Relaxed structures from a DFT study of Ta on B's site in BN (P63/mmc)

They can include metastable forms and reference structures, such as a clean host or a free molecule. Learned potentials proposed many of the starting structures, and made any amorphous part.

A periodic cell (B47N48Ta, charge +1, net moment 1 μB), relaxed in DD-RSH-CAM with forces of up to 0.18 eV/Å left:
96
Lattice="3.7508 -6.4965 6.5286 -7.5016 0 6.5286 -5.001 -8.662 0" pbc="T T T"
N -3.749 -3.581 1.517
B -2.501 -2.886 1.524
N -2.521 -1.46 1.506
B -3.701 -9.458 1.602
N -6.365 -7.999 1.624
B -2.44 -7.236 1.594
N -2.507 -5.781 1.596
B -1.252 -5.056 1.589
B -3.74 -5.002 1.58
N -1.253 -3.614 1.574
B -0.001 -2.899 1.596
N 0.002 -1.451 1.606
B -1.283 -0.757 1.553
N -3.614 -8.042 1.73
N -5.025 -5.609 1.728
Ta -5.004 -7.221 2.735
B -3.749 -12.275 4.9
N -5.001 -11.55 4.918
N -2.499 -11.551 4.899
B -7.511 -10.109 4.911
B -2.49 -10.115 4.925
N -8.753 -9.383 4.888
N -6.252 -9.389 4.95
N -1.248 -9.385 4.897
B -8.764 -7.942 4.905
B -1.236 -7.946 4.914
N -7.507 -7.215 4.945
N 0.002 -7.219 4.878
B 0.003 -5.776 4.89
N -1.25 -5.052 4.911
N 1.25 -5.053 4.882
B -6.255 -3.595 4.924
B -3.752 -3.596 4.928
B -1.251 -3.609 4.911
N -5.002 -2.886 4.904
N -2.502 -2.887 4.905
B -5.005 -1.439 4.884
B -5.003 -10.117 4.96
N -3.748 -9.387 4.978
B -6.282 -7.956 4.979
B -3.714 -7.96 5.047
N -4.996 -7.215 4.969
N -2.496 -7.218 4.973
B -7.514 -5.77 4.956
B -2.49 -5.769 4.967
N -6.253 -5.049 4.981
N -3.749 -5.049 4.981
B -5.001 -5.733 5.051
B -3.81 -13.719 8.092
N -6.256 -12.271 8.134
N -3.76 -12.262 8.142
B -7.5 -11.555 8.138
B -5.014 -11.542 8.137
B -2.543 -11.471 8.128
N -9.968 -10.156 8.082
N -7.493 -10.114 8.13
N -5.006 -10.099 8.133
N -2.529 -10.052 8.068
B -8.733 -9.401 8.101
B -6.251 -9.384 8.136
B -3.774 -9.352 8.107
B -1.259 -9.362 8.064
N -8.71 -7.953 8.085
N -6.242 -7.941 8.129
N -3.762 -7.919 8.115
N -1.26 -7.93 8.08
B -7.479 -7.22 8.117
B -5.006 -7.208 8.143
B -2.507 -7.211 8.113
B -0.014 -7.216 8.055
N -7.505 -5.778 8.131
N -5.011 -5.771 8.138
N -2.516 -5.776 8.127
N -0.042 -5.773 8.059
B -6.26 -5.054 8.143
B -3.758 -5.059 8.145
B -1.277 -5.05 8.107
N -6.253 -3.617 8.136
N -3.742 -3.626 8.137
B -4.987 -2.922 8.118
B -7.507 -14.436 11.402
N -8.753 -13.715 11.395
N -6.254 -13.715 11.417
B -8.75 -12.276 11.408
B -6.254 -12.272 11.418
N -7.501 -11.551 11.409
N -5.001 -11.549 11.435
B -7.497 -10.109 11.407
B -5.002 -10.104 11.415
N -6.25 -9.384 11.396
N -3.751 -9.382 11.414
B -6.248 -7.941 11.396
B -3.752 -7.937 11.399
N -5.001 -7.218 11.393
N -2.501 -7.218 11.402
B -5 -5.775 11.402

A periodic cell (B47N48Ta, net moment 2 μB), relaxed in DD-RSH-CAM with forces of up to 0.20 eV/Å left:
96
Lattice="3.7508 -6.4965 6.5286 -7.5016 0 6.5286 -5.001 -8.662 0" pbc="T T T"
N -3.749 -3.58 1.492
B -2.506 -2.887 1.504
N -2.526 -1.463 1.489
B -3.705 -9.423 1.606
B -2.446 -7.239 1.608
N -2.501 -5.776 1.615
B -1.253 -5.053 1.591
B -3.75 -5.007 1.589
N -1.252 -3.609 1.563
B -0.001 -2.887 1.59
N 0 -1.445 1.613
B -1.29 -0.748 1.585
N -6.387 -8.011 1.722
N -3.614 -8.021 1.732
N -5.011 -5.622 1.727
Ta -5 -7.225 2.844
B -3.748 -12.275 4.902
N -5 -11.554 4.923
N -2.499 -11.552 4.894
B -7.506 -10.108 4.92
B -2.495 -10.113 4.915
N -8.753 -9.383 4.892
N -1.25 -9.385 4.883
B -8.76 -7.94 4.914
B -1.241 -7.942 4.902
N 0.003 -7.217 4.873
B 0.004 -5.774 4.892
N -1.247 -5.051 4.914
N 1.252 -5.053 4.883
B -6.256 -3.601 4.907
B -3.75 -3.602 4.916
B -1.25 -3.609 4.915
N -5.002 -2.887 4.889
N -2.499 -2.886 4.904
B -5.004 -1.442 4.879
B -5 -10.118 4.968
N -6.251 -9.394 4.974
N -3.749 -9.393 4.97
B -6.274 -7.953 5.003
B -3.728 -7.952 5.004
N -7.511 -7.212 4.966
N -2.49 -7.214 4.961
B -7.513 -5.767 4.958
B -5.001 -5.75 4.998
B -2.491 -5.769 4.958
N -6.259 -5.046 4.965
N -3.742 -5.046 4.967
N -5.001 -7.219 5.086
B -1.26 -9.368 8.045
B -0.019 -7.22 8.041
B -3.808 -13.731 8.129
N -6.257 -12.273 8.128
B -7.498 -11.554 8.129
B -5.005 -11.549 8.137
B -2.519 -11.494 8.133
N -9.97 -10.145 8.071
N -7.49 -10.114 8.124
N -5.005 -10.104 8.132
N -2.526 -10.063 8.057
B -8.732 -9.396 8.091
B -6.247 -9.386 8.132
B -3.767 -9.362 8.101
N -8.704 -7.95 8.074
N -6.24 -7.941 8.133
N -3.761 -7.925 8.121
N -1.267 -7.932 8.062
B -7.479 -7.218 8.111
B -5.003 -7.211 8.14
B -2.511 -7.212 8.102
N -7.5 -5.774 8.129
N -5.009 -5.772 8.146
N -2.52 -5.775 8.117
N -0.05 -5.777 8.05
B -6.256 -5.05 8.139
B -3.76 -5.056 8.137
B -1.278 -5.053 8.096
N -6.251 -3.612 8.13
N -3.744 -3.621 8.13
B -4.989 -2.91 8.109
N -3.76 -12.269 8.157
B -7.505 -14.435 11.404
N -8.752 -13.716 11.393
N -6.253 -13.714 11.416
B -8.75 -12.276 11.409
B -6.256 -12.271 11.418
N -7.502 -11.549 11.402
N -5.005 -11.547 11.435
B -7.5 -10.107 11.399
B -5.003 -10.103 11.408
N -6.251 -9.382 11.387
N -3.753 -9.381 11.404
B -6.249 -7.939 11.391
B -3.751 -7.938 11.393
N -5 -7.218 11.389
N -2.501 -7.217 11.395
B -4.999 -5.775 11.402

A periodic cell (B47N48Ta, charge -1, net moment 1 μB), relaxed in DD-RSH-CAM:
96
Lattice="3.7508 -6.4965 6.5286 -7.5016 0 6.5286 -5.001 -8.662 0" pbc="T T T"
B -3.712 -9.403 1.694
N -3.647 -8 1.677
B -2.465 -7.242 1.701
N -2.493 -5.773 1.663
B -1.248 -5.056 1.673
B -3.736 -4.997 1.66
N -1.246 -3.612 1.696
B 0.004 -2.888 1.668
N 0.002 -1.452 1.655
B -1.29 -0.763 1.654
N -3.743 -3.574 1.778
B -2.5 -2.888 1.763
N -2.527 -1.469 1.773
B -3.767 -12.262 4.809
N -2.518 -11.538 4.798
N 1.231 -5.044 4.799
N -5.011 -11.543 4.867
B -7.509 -10.1 4.912
B -5.007 -10.099 4.882
B -2.506 -10.1 4.857
N -8.752 -9.383 4.919
N -6.253 -9.381 4.901
N -3.754 -9.38 4.885
N -1.25 -9.385 4.884
B -8.753 -7.93 4.882
B -6.248 -7.937 4.887
B -3.751 -7.938 4.885
B -1.248 -7.942 4.893
N -7.491 -7.216 4.874
N -4.997 -7.219 4.903
N -2.498 -7.22 4.902
N 0.001 -7.218 4.886
B -7.493 -5.777 4.867
B -4.997 -5.779 4.895
B -2.501 -5.778 4.902
B -0.007 -5.774 4.863
N -6.244 -5.057 4.887
N -3.748 -5.057 4.907
N -1.255 -5.051 4.894
B -6.246 -3.616 4.88
B -3.752 -3.613 4.907
B -1.258 -3.607 4.892
N -4.997 -2.898 4.897
N -2.503 -2.886 4.916
B -5.01 -1.448 4.896
Ta -1.225 -13.728 6.898
N -2.643 -14.538 7.992
N -1.234 -12.097 7.997
B -3.797 -13.741 8.139
N -3.746 -12.274 8.121
B -2.501 -11.497 8.14
N -6.25 -12.273 8.178
B -7.494 -11.555 8.181
B -4.994 -11.554 8.163
N -9.973 -10.138 8.244
N -7.488 -10.113 8.187
N -4.998 -10.106 8.178
N -2.52 -10.064 8.249
B -8.735 -9.394 8.226
B -6.244 -9.388 8.181
B -3.761 -9.363 8.214
N -6.239 -7.944 8.18
N -3.76 -7.927 8.2
B -7.482 -7.222 8.204
B -5.002 -7.212 8.18
B -2.51 -7.211 8.224
N -7.495 -5.777 8.189
N -5.005 -5.773 8.171
N -2.516 -5.774 8.193
N -0.045 -5.78 8.248
B -6.252 -5.053 8.179
B -3.755 -5.056 8.183
B -1.274 -5.055 8.22
N -6.246 -3.614 8.184
N -3.742 -3.619 8.177
B -4.987 -2.903 8.199
B -1.256 -9.366 8.272
N -8.71 -7.949 8.251
N -1.266 -7.931 8.253
B -0.017 -7.222 8.271
N -8.769 -13.706 11.189
B -8.76 -12.26 11.304
B -5.015 -5.774 11.303
N -6.224 -13.701 11.396
B -6.233 -12.28 11.362
N -7.492 -11.547 11.35
N -4.989 -11.547 11.373
B -7.497 -10.11 11.394
B -4.995 -10.11 11.385
N -6.248 -9.386 11.405
N -3.747 -9.396 11.384
B -3.734 -7.952 11.371
B -6.245 -7.942 11.396
N -4.999 -7.228 11.354
N -2.499 -7.25 11.403
B -7.508 -14.433 11.63

A periodic cell (B47N48Ta, charge -2), relaxed in DD-RSH-CAM with forces of up to 0.28 eV/Å left:
96
Lattice="3.7508 -6.4965 6.5286 -7.5016 0 6.5286 -5.001 -8.662 0" pbc="T T T"
N -3.618 -8.017 1.526
B -3.704 -9.408 1.633
B -2.457 -7.246 1.636
N -2.497 -5.776 1.631
B -3.753 -5.008 1.635
N 0.003 -1.448 1.626
B -1.289 -0.742 1.63
B -1.255 -5.058 1.67
N -1.245 -3.612 1.699
B 0.003 -2.882 1.668
N -3.745 -3.577 1.781
B -2.5 -2.887 1.762
N -2.525 -1.466 1.773
B -3.766 -12.261 4.836
N -2.529 -11.533 4.833
N 1.222 -5.037 4.833
N -5.02 -11.538 4.866
B -7.512 -10.098 4.907
B -5.011 -10.098 4.881
B -2.507 -10.112 4.869
N -8.755 -9.382 4.904
N -6.258 -9.377 4.902
N -3.76 -9.379 4.886
N -1.249 -9.384 4.895
B -8.756 -7.927 4.867
B -6.249 -7.934 4.888
B -3.75 -7.941 4.889
B -1.245 -7.944 4.9
N -7.492 -7.216 4.88
N -4.997 -7.217 4.906
N -2.501 -7.218 4.906
N 0 -7.22 4.897
B -7.493 -5.776 4.871
B -4.998 -5.779 4.899
B -2.499 -5.776 4.905
B 0.002 -5.767 4.876
N -6.243 -5.058 4.897
N -3.749 -5.056 4.913
N -1.259 -5.047 4.897
B -6.247 -3.616 4.885
B -3.755 -3.613 4.912
B -1.26 -3.603 4.893
N -4.999 -2.897 4.904
N -2.51 -2.884 4.918
B -5.014 -1.446 4.881
Ta -1.242 -13.72 6.782
N -2.644 -14.52 7.983
N -1.251 -12.103 7.984
B -3.795 -13.74 8.135
N -3.754 -12.27 8.125
B -2.502 -11.498 8.137
N -6.252 -12.272 8.193
B -7.496 -11.557 8.203
B -4.994 -11.555 8.176
N -9.967 -10.145 8.24
N -7.487 -10.114 8.198
N -5.002 -10.105 8.194
B -8.732 -9.396 8.227
B -6.244 -9.387 8.198
B -3.762 -9.364 8.231
N -8.701 -7.951 8.243
N -6.238 -7.943 8.195
N -3.758 -7.927 8.215
B -7.478 -7.218 8.215
B -5 -7.211 8.203
B -2.509 -7.212 8.238
N -7.497 -5.774 8.198
N -5.005 -5.774 8.183
N -2.515 -5.776 8.205
B -6.251 -5.053 8.201
B -3.755 -5.057 8.212
B -1.273 -5.053 8.234
N -6.249 -3.615 8.196
N -3.741 -3.621 8.189
B -4.987 -2.909 8.219
N -2.521 -10.061 8.268
B -1.256 -9.368 8.281
N -1.264 -7.932 8.263
B -0.015 -7.22 8.276
N -0.048 -5.779 8.261
N -8.758 -13.714 11.09
N -6.223 -13.699 11.356
B -8.751 -12.292 11.448
B -6.235 -12.268 11.355
N -7.473 -11.538 11.356
N -4.982 -11.547 11.378
B -7.492 -10.117 11.397
B -4.995 -10.11 11.391
N -6.243 -9.389 11.403
N -3.744 -9.401 11.391
B -3.746 -7.957 11.365
B -6.237 -7.944 11.4
N -2.5 -7.252 11.362
N -4.997 -7.249 11.36
B -4.985 -5.766 11.438
B -7.52 -14.426 11.486

A periodic cell (B47N48Ta, charge -3, net moment 1 μB), relaxed in DD-RSH-CAM with forces of up to 0.18 eV/Å left:
96
Lattice="3.7508 -6.4965 6.5286 -7.5016 0 6.5286 -5.001 -8.662 0" pbc="T T T"
B -1.264 -0.583 1.44
B -3.71 -9.43 1.542
N 0.02 -1.452 1.463
B -1.276 -5.051 1.632
N -3.757 -3.576 1.586
N -1.256 -3.609 1.589
B -0.003 -2.87 1.553
B -2.506 -2.849 1.575
N -2.518 -1.435 1.551
N -3.671 -8.035 1.7
B -2.509 -7.252 1.659
N -2.523 -5.782 1.674
N -5.046 -5.656 1.708
B -3.789 -5.029 1.658
Ta -5.44 -7.482 2.582
B -6.271 -7.953 4.796
N -5.001 -11.551 4.912
B -7.497 -10.106 4.916
B -5.003 -10.117 4.939
B -2.493 -10.115 4.926
N -8.747 -9.376 4.911
N -3.745 -9.389 4.916
N -1.241 -9.382 4.895
B -8.756 -7.925 4.931
B -3.733 -7.943 4.866
B -1.229 -7.935 4.903
N -4.984 -7.21 4.894
N -2.486 -7.214 4.878
N 0.01 -7.214 4.946
B -7.507 -5.771 4.934
B -4.992 -5.765 4.852
B -2.488 -5.769 4.867
N -6.249 -5.047 4.894
N -3.741 -5.045 4.863
N -1.247 -5.048 4.88
B -6.25 -3.603 4.876
B -3.748 -3.603 4.869
B -1.245 -3.608 4.893
N -4.997 -2.88 4.876
N -2.501 -2.888 4.892
B -5.003 -1.428 4.912
B -3.748 -12.29 4.985
N -2.494 -11.548 4.976
N -6.248 -9.408 4.971
N -7.517 -7.2 4.97
B 0.025 -5.758 4.964
N 1.242 -5.04 5.045
B 2.494 -5.78 5.585
N -2.621 -14.507 7.123
B -3.632 -13.785 7.969
N -3.746 -12.244 7.965
N -6.241 -12.273 8.116
B -7.481 -11.565 8.14
B -4.975 -11.556 8.064
B -2.518 -11.489 8.057
N -9.957 -10.154 8.085
N -7.484 -10.118 8.141
N -5.001 -10.095 8.12
N -2.522 -10.044 8.071
B -8.732 -9.401 8.122
B -6.243 -9.385 8.14
B -3.763 -9.355 8.107
B -1.258 -9.357 8.109
N -8.73 -7.956 8.129
N -3.764 -7.917 8.142
N -1.266 -7.924 8.133
B -7.501 -7.221 8.143
B -2.504 -7.209 8.148
B 0 -7.208 8.099
N -0.003 -5.78 8.088
B -1.218 -5.066 8.126
N -6.248 -3.619 8.136
N -3.735 -3.627 8.148
B -4.984 -2.915 8.123
N -6.25 -7.939 8.153
B -5.009 -7.208 8.163
N -7.511 -5.775 8.158
N -5.004 -5.771 8.159
N -2.497 -5.774 8.159
B -6.259 -5.053 8.165
B -3.742 -5.063 8.167
N -7.494 -11.543 11.439
N -4.998 -11.542 11.44
B -7.49 -10.105 11.422
B -4.996 -10.1 11.418
N -6.244 -9.382 11.406
N -3.745 -9.386 11.405
B -7.517 -14.416 11.543
N -6.249 -13.704 11.463
B -8.743 -12.291 11.54
B -6.25 -12.265 11.452
B -6.222 -7.929 11.49
B -3.761 -7.929 11.497
N -2.496 -7.211 11.496
N -8.733 -13.701 11.64
N -4.99 -7.235 11.57

A periodic cell (B47N48Ta, charge -4), relaxed in DD-RSH-CAM with forces of up to 0.14 eV/Å left:
96
Lattice="3.7508 -6.4965 6.5286 -7.5016 0 6.5286 -5.001 -8.662 0" pbc="T T T"
N 0.029 -1.465 1.423
B -1.255 -0.575 1.439
B -3.705 -9.44 1.536
B -0.002 -2.873 1.527
N -2.517 -1.434 1.525
B -1.279 -5.053 1.63
N -3.757 -3.573 1.575
N -1.259 -3.612 1.574
B -2.508 -2.843 1.557
N -3.659 -8.053 1.718
B -2.51 -7.262 1.668
N -2.524 -5.785 1.676
N -5.05 -5.637 1.703
B -3.796 -5.026 1.653
Ta -5.468 -7.488 2.571
B -6.28 -7.964 4.596
N -4.999 -11.553 4.932
B -2.501 -10.108 4.929
N -8.747 -9.377 4.933
N -3.748 -9.384 4.924
N -1.243 -9.379 4.9
B -3.741 -7.931 4.892
B -1.23 -7.93 4.911
N -4.974 -7.206 4.917
N -2.482 -7.211 4.902
N 0.014 -7.213 4.938
B -4.985 -5.778 4.881
B -2.485 -5.768 4.885
N -6.249 -5.051 4.899
N -3.735 -5.044 4.884
N -1.243 -5.049 4.887
B -6.247 -3.613 4.879
B -3.744 -3.605 4.891
B -1.243 -3.607 4.914
N -4.997 -2.882 4.887
N -2.499 -2.893 4.93
B -4.996 -1.426 4.921
B -3.75 -12.289 4.984
N -2.495 -11.545 4.971
B -7.484 -10.104 4.964
B -5.019 -10.112 4.972
N -6.25 -9.417 5.028
B -8.745 -7.916 4.969
N -7.524 -7.197 5.016
B -7.511 -5.787 4.964
B 0.028 -5.756 4.957
N 1.245 -5.041 5.021
B 2.494 -5.781 5.571
N -2.63 -14.509 7.095
N -3.748 -12.232 7.933
B -3.626 -13.781 7.96
B -4.974 -11.551 8.048
B -2.519 -11.479 8.045
N -6.24 -12.273 8.108
B -7.478 -11.566 8.139
N -9.952 -10.164 8.078
N -7.483 -10.12 8.149
N -5 -10.091 8.122
N -2.525 -10.034 8.059
B -8.73 -9.405 8.126
B -6.242 -9.383 8.134
B -1.257 -9.353 8.101
B -3.765 -9.349 8.103
N -8.727 -7.96 8.139
N -3.766 -7.913 8.145
N -1.267 -7.921 8.126
B -7.5 -7.224 8.138
B -2.504 -7.207 8.145
B 0.003 -7.205 8.082
N -0.007 -5.778 8.06
B -1.218 -5.068 8.112
N -6.245 -3.623 8.126
N -3.732 -3.631 8.149
B -4.981 -2.921 8.116
N -6.25 -7.939 8.161
B -5.011 -7.208 8.162
N -7.513 -5.777 8.16
N -5.008 -5.772 8.163
N -2.501 -5.772 8.156
B -6.262 -5.055 8.164
B -3.745 -5.065 8.168
N -7.496 -11.54 11.444
B -7.494 -10.103 11.426
B -4.996 -10.101 11.426
N -6.245 -9.383 11.407
N -3.743 -9.387 11.404
B -7.516 -14.414 11.544
N -6.253 -13.702 11.487
B -8.746 -12.288 11.535
B -6.25 -12.266 11.471
N -5.002 -11.538 11.467
B -6.219 -7.93 11.481
B -3.759 -7.931 11.49
N -4.989 -7.236 11.548
N -2.495 -7.211 11.491
N -8.734 -13.699 11.623

A periodic cell (B47N48Ta, charge -4, net moment 2 μB), relaxed in DD-RSH-CAM with forces of up to 0.25 eV/Å left:
96
Lattice="3.7508 -6.4965 6.5286 -7.5016 0 6.5286 -5.001 -8.662 0" pbc="T T T"
B -3.788 -5.02 1.485
N 0.015 -1.444 1.519
B -1.253 -0.598 1.483
B -3.72 -9.409 1.628
N -2.515 -5.778 1.597
B -1.277 -5.054 1.624
N -3.748 -3.569 1.628
N -1.255 -3.605 1.619
B -0.005 -2.865 1.587
B -2.503 -2.847 1.647
N -2.509 -1.424 1.639
B -2.509 -7.249 1.665
N -3.671 -8.02 1.815
Ta -5.435 -7.123 2.493
B -5.017 -5.776 4.385
B -6.267 -7.946 4.727
B -3.748 -7.95 4.794
N -4.992 -7.25 4.766
N -2.488 -7.217 4.825
B -2.503 -5.759 4.821
N -3.728 -5.041 4.754
B -3.74 -3.627 4.845
N -4.994 -11.552 4.899
B -7.491 -10.109 4.913
B -5.001 -10.112 4.887
B -2.494 -10.121 4.899
N -8.745 -9.38 4.931
N -6.248 -9.406 4.915
N -3.738 -9.4 4.874
N -1.241 -9.384 4.888
B -1.239 -7.932 4.888
N -6.266 -5.039 4.889
N -1.242 -5.049 4.893
B -6.253 -3.625 4.905
B -1.241 -3.61 4.897
N -4.995 -2.884 4.869
N -2.491 -2.89 4.91
B -4.998 -1.442 4.931
B -3.744 -12.291 4.97
N -2.492 -11.555 4.951
B -8.744 -7.924 4.962
N -7.515 -7.202 4.988
N 0.01 -7.215 4.96
B -7.492 -5.759 4.964
B 0.021 -5.758 4.98
N 1.243 -5.042 5.064
B 2.49 -5.786 5.601
N -2.641 -14.522 7.159
N -1.248 -12.111 7.64
B -2.479 -11.485 7.89
B -3.678 -13.821 7.987
N -3.706 -12.279 8.006
B -4.957 -11.577 8.134
N -9.966 -10.149 8.121
N -2.52 -10.05 8.091
B -8.737 -9.404 8.142
B -1.256 -9.364 8.149
N -8.73 -7.96 8.133
B -7.502 -7.227 8.143
N -0.028 -5.794 8.117
B -4.988 -2.913 8.146
N -6.231 -12.284 8.171
B -7.48 -11.571 8.171
N -7.484 -10.126 8.163
N -4.993 -10.117 8.164
B -6.24 -9.398 8.164
B -3.757 -9.366 8.158
N -6.25 -7.951 8.17
N -3.769 -7.927 8.195
N -1.271 -7.931 8.192
B -5.013 -7.214 8.188
B -2.511 -7.216 8.197
B -0.008 -7.218 8.158
N -7.511 -5.78 8.169
N -5.013 -5.777 8.186
N -2.512 -5.78 8.199
B -6.264 -5.054 8.172
B -3.756 -5.068 8.188
B -1.238 -5.076 8.165
N -6.251 -3.616 8.161
N -3.736 -3.63 8.168
N -7.492 -11.546 11.447
B -7.493 -10.109 11.431
N -6.247 -9.384 11.431
N -6.248 -13.707 11.499
B -6.247 -12.267 11.489
N -5.003 -11.54 11.495
B -4.995 -10.101 11.467
N -3.749 -9.383 11.469
B -6.225 -7.933 11.512
B -3.759 -7.935 11.541
N -2.493 -7.217 11.531
B -7.514 -14.422 11.571
B -8.74 -12.295 11.592
N -4.994 -7.24 11.603
N -8.734 -13.714 11.657

A periodic cell (B47N48Ta, charge -4), relaxed in DD-RSH-CAM with forces of up to 0.16 eV/Å left:
96
Lattice="3.7508 -6.4965 6.5286 -7.5016 0 6.5286 -5.001 -8.662 0" pbc="T T T"
B -3.791 -5.025 1.496
N 0.015 -1.452 1.519
B -1.25 -0.6 1.497
B -3.729 -9.407 1.639
N -2.516 -5.784 1.601
B -1.276 -5.058 1.623
N -3.748 -3.572 1.642
N -1.254 -3.611 1.62
B -0.004 -2.87 1.586
B -2.517 -7.249 1.679
B -2.502 -2.851 1.657
N -2.505 -1.429 1.654
N -3.693 -8.011 1.827
Ta -5.46 -7.105 2.478
B -5.006 -5.77 4.366
B -6.261 -7.975 4.665
N -4.995 -7.248 4.727
B -3.745 -7.947 4.801
N -2.491 -7.215 4.845
B -2.504 -5.755 4.834
N -3.727 -5.04 4.758
N -4.994 -11.555 4.921
B -7.49 -10.113 4.937
B -5.005 -10.117 4.917
B -2.495 -10.118 4.909
N -8.746 -9.38 4.928
N -3.742 -9.394 4.887
N -1.243 -9.381 4.899
B -8.742 -7.924 4.931
B -1.24 -7.93 4.905
N -7.511 -7.204 4.918
B -7.49 -5.762 4.927
N -6.264 -5.039 4.862
N -1.242 -5.05 4.908
B -6.254 -3.625 4.896
B -3.741 -3.625 4.854
B -1.242 -3.611 4.919
N -4.997 -2.884 4.871
N -2.493 -2.893 4.935
B -4.997 -1.441 4.932
B -3.744 -12.292 4.981
N -2.493 -11.552 4.955
N -6.248 -9.42 4.956
N 0.009 -7.214 4.972
B 0.021 -5.757 4.992
N 1.244 -5.043 5.073
B 2.492 -5.789 5.606
N -2.645 -14.536 7.162
N -1.247 -12.107 7.619
B -2.481 -11.478 7.86
B -3.664 -13.809 7.984
N -3.707 -12.267 7.975
B -4.958 -11.57 8.117
N -9.974 -10.148 8.145
N -2.517 -10.045 8.067
B -3.757 -9.364 8.141
B -1.252 -9.363 8.146
N -8.737 -7.959 8.146
B -7.503 -7.23 8.144
N -0.017 -5.791 8.136
N -6.23 -12.282 8.166
B -7.48 -11.57 8.172
N -7.489 -10.125 8.168
N -4.994 -10.112 8.152
B -8.743 -9.403 8.157
B -6.243 -9.397 8.157
N -6.249 -7.951 8.165
N -3.765 -7.925 8.183
N -1.265 -7.931 8.194
B -5.01 -7.215 8.18
B -2.506 -7.216 8.192
B -0.001 -7.215 8.173
N -7.512 -5.785 8.164
N -5.01 -5.779 8.18
N -2.506 -5.78 8.195
B -6.263 -5.058 8.169
B -3.752 -5.07 8.185
B -1.229 -5.076 8.169
N -6.248 -3.621 8.163
N -3.735 -3.631 8.172
B -4.989 -2.915 8.157
N -7.492 -11.544 11.445
B -7.494 -10.108 11.435
N -6.248 -9.383 11.436
N -6.247 -13.707 11.486
B -6.247 -12.266 11.478
N -5.002 -11.54 11.48
B -4.995 -10.1 11.463
N -3.749 -9.382 11.464
B -6.226 -7.932 11.517
B -3.76 -7.934 11.54
N -2.493 -7.215 11.532
B -7.513 -14.42 11.57
B -8.74 -12.293 11.598
N -4.994 -7.239 11.602
N -8.733 -13.712 11.662

A periodic cell (B47N48Ta, charge -3, net moment 3 μB), relaxed in DD-RSH-CAM with forces of up to 0.30 eV/Å left:
96
Lattice="3.7508 -6.4965 6.5286 -7.5016 0 6.5286 -5.001 -8.662 0" pbc="T T T"
B -1.256 -0.637 1.434
B -3.761 -5.007 1.491
N 0.014 -1.447 1.501
B -3.722 -9.406 1.623
N -2.51 -5.776 1.615
B -1.267 -5.054 1.628
N -3.742 -3.562 1.607
N -1.251 -3.606 1.61
B -0.001 -2.87 1.578
B -2.495 -2.848 1.625
N -2.51 -1.427 1.609
B -2.513 -7.249 1.678
N -3.682 -8.017 1.826
Ta -5.47 -7.164 2.457
B -4.999 -5.774 4.643
B -6.281 -7.946 4.712
B -3.735 -7.955 4.799
N -4.989 -7.241 4.756
N -2.488 -7.217 4.847
B -2.491 -5.767 4.841
N -3.733 -5.047 4.807
N -4.997 -11.553 4.896
B -7.494 -10.106 4.898
B -5.004 -10.113 4.877
B -2.493 -10.119 4.899
N -8.747 -9.38 4.923
N -6.25 -9.402 4.89
N -3.742 -9.397 4.869
N -1.241 -9.384 4.888
B -1.233 -7.935 4.896
N -1.242 -5.051 4.889
N -6.259 -5.045 4.881
B -6.251 -3.613 4.892
B -3.742 -3.614 4.858
B -1.243 -3.61 4.89
N -4.995 -2.886 4.879
N -2.495 -2.889 4.894
B -5 -1.437 4.93
B -3.745 -12.292 4.977
N -2.494 -11.553 4.957
B -8.751 -7.927 4.96
N -7.518 -7.203 4.99
N 0.011 -7.216 4.964
B -7.504 -5.769 4.951
B 0.025 -5.76 4.983
N 1.245 -5.044 5.08
B 2.5 -5.783 5.599
N -2.625 -14.524 7.175
N -1.243 -12.101 7.752
B -2.488 -11.476 7.914
B -3.693 -13.829 7.985
N -3.703 -12.283 8.022
B -4.96 -11.577 8.138
N -9.969 -10.144 8.121
N -2.521 -10.045 8.089
B -8.738 -9.403 8.147
B -1.256 -9.36 8.133
N -8.735 -7.959 8.142
B -0.013 -7.219 8.133
N -0.032 -5.798 8.095
B -4.988 -2.909 8.143
N -6.231 -12.283 8.166
B -7.481 -11.569 8.169
N -7.484 -10.125 8.164
N -4.992 -10.118 8.163
B -6.241 -9.398 8.166
B -3.761 -9.362 8.153
N -6.251 -7.951 8.171
N -3.77 -7.925 8.186
N -1.273 -7.93 8.174
B -7.503 -7.228 8.15
B -5.014 -7.213 8.188
B -2.513 -7.214 8.186
N -7.507 -5.78 8.171
N -5.011 -5.776 8.18
N -2.512 -5.778 8.188
B -6.26 -5.053 8.177
B -3.754 -5.064 8.187
B -1.24 -5.075 8.153
N -6.249 -3.616 8.155
N -3.737 -3.626 8.165
N -7.492 -11.545 11.44
B -7.491 -10.108 11.424
B -4.995 -10.101 11.447
N -6.244 -9.384 11.423
N -3.745 -9.384 11.444
N -6.249 -13.707 11.493
B -6.249 -12.268 11.475
N -5.001 -11.542 11.469
B -6.223 -7.933 11.509
B -3.759 -7.932 11.531
N -2.494 -7.215 11.525
B -7.515 -14.42 11.566
B -8.741 -12.293 11.563
N -4.992 -7.238 11.606
N -8.734 -13.708 11.658
